Benchmark for C2H3AgN4 (C2/c)

### Volume
| source | value | notes |
|---|---|---|
| lab | 10.69 Å³/atom | 296 K, diffraction |
| lab | 10.51 Å³/atom | 298 K, diffraction |
| r²SCAN+rVV10 | 10.01 Å³/atom | calculated |